DFT results

[MACE-MPA-0 (machine-learned potential)] O3SiZn [Imm2]: volume = 9 Å³/atom; vs measured: O3SiZn (C2/c): volume 11.05 Å³/atom (diffraction)
[PBE] Fe2Ni3Pt3 [C2/m], biaxial ε∥ = +1%, (001) plane: volume = 13 Å³/atom
[PBE] GeIr3Si2Ti3 [P-62m], at p = 12 GPa: theoretical band gap = 0.0 eV
[PBEsol] Al8C4S3O [R3m], +1.5% biaxial strain in the (0001) plane: electron effective mass = 0.30 m0
[PBEsol] ordered Ga0.5Al0.5Sb0.75P0.25 [P3m1], biaxial ε∥ = -1.5%, (0001) plane: a = 4.143 Å, c lattice constant = 13.98 Å, calculated density = 4.714 g cm⁻³, average nearest-neighbor distance = 2.522 Å, shortest Al–neighbor distance in the first coordination shell = 2.479 Å, largest Al–ligand distance in the first coordination shell = 2.676 Å
[PBE] ordered Si1.5Ge0.5Ga [F222]: electronic density of states near the Fermi level (within about 0.2 eV) = 0.376 states/eV per atom
[PBE+D3(BJ)] Mo2S8VW [P-6m2], in the TaWMo2S8 lattice: average nearest-neighbor distance = 2.399 Å, avg. NN distance at the V site (6 neighbors) = 2.361 Å
[LDA] ordered Hf1.5Ti1.5C2 [P3m1]: electronic density of states near the Fermi level (within about 0.2 eV) = 0.403 states/eV per atom
[PET-MAD-S 1.6+D3(BJ) (machine-learned potential)] BaFPZn [P4/nmm]: K0 = 59 GPa
[HSE06@PBE] CdGeH2O4 [Pm]: theoretical band gap = 3.1 eV
[MS2] W2Mo2S5Se3, sheet, +3.6% uniaxial strain in its plane, at right angles to a shortest lattice vector, other dimensions held: orientationally averaged effective hole mass (harmonic average) = 1.974 m0
[PBE] Ta2W3MoN6 [Amm2], +1.5% uniaxial strain along [010]: volume = 11 Å³/atom
[LDA] ordered In0.5Ga0.5Sb [P3m1]: lowest zone-centre optic mode frequency (negative when imaginary) = 32.60 cm⁻¹
[PET-OMat-S (machine-learned potential)] MnCuZnAl [P4mm], +1.12% shear strain between [100] and [001]: total energy per atom referenced to zero strain = 0.477 meV atom⁻¹, shear component of the stress tensor = 1.039 GPa
[PBE] AlGa5N3Sb3 [Pm], biaxial ε∥ = +2%, (010) plane (remark: doubtful): electronic density of states near the Fermi level (within about 0.4 eV) = 0.148 states/eV per atom
[PBE+D3(BJ)] ReS3SeSn [P3m1]: ΔEf = -0.2 eV/atom